## trigonal Cd2Hg3Zn3S8 (space group P3m1)
Stillinger-Weber (force field) results
volume: 22.9 Å^3/atom

## orthorhombic dicobalt nitride (space group Pnnm), +1.6% equibiaxial strain in (001)
DFT-r2SCAN results
volume: 9.0 Å^3/atom
experimental value: unstrained Co2N (Pnnm): volume 9.52 Å³/atom (diffraction)

## rhombohedral Hg3ZnSe2Te2 (space group R3m)
optPBE-vdW results
volume: 32.4 Å^3/atom

## hexagonal thallium(I) orthoborate (space group P6_3/m)
DFT-PBEsol results
volume: 19.5 Å^3/atom
experimental value: volume 20.09 Å³/atom (diffraction)

## SrPt3O6 (space group Cmmm)
DFT-PBEsol results
volume: 12.3 Å^3/atom

## rhombohedral YVN2 (space group R-3m)
SG4 results
volume: 10.9 Å^3/atom

## tetragonal Ba2CdSe2F2 (space group P-4m2)
PET-MAD-S 1.6 (machine-learned potential) results
volume: 25.1 Å^3/atom

## PtGe2 (space group Pnnm)
HISS results
volume: 17.3 Å^3/atom
experimental value: volume 17.39 Å³/atom (diffraction)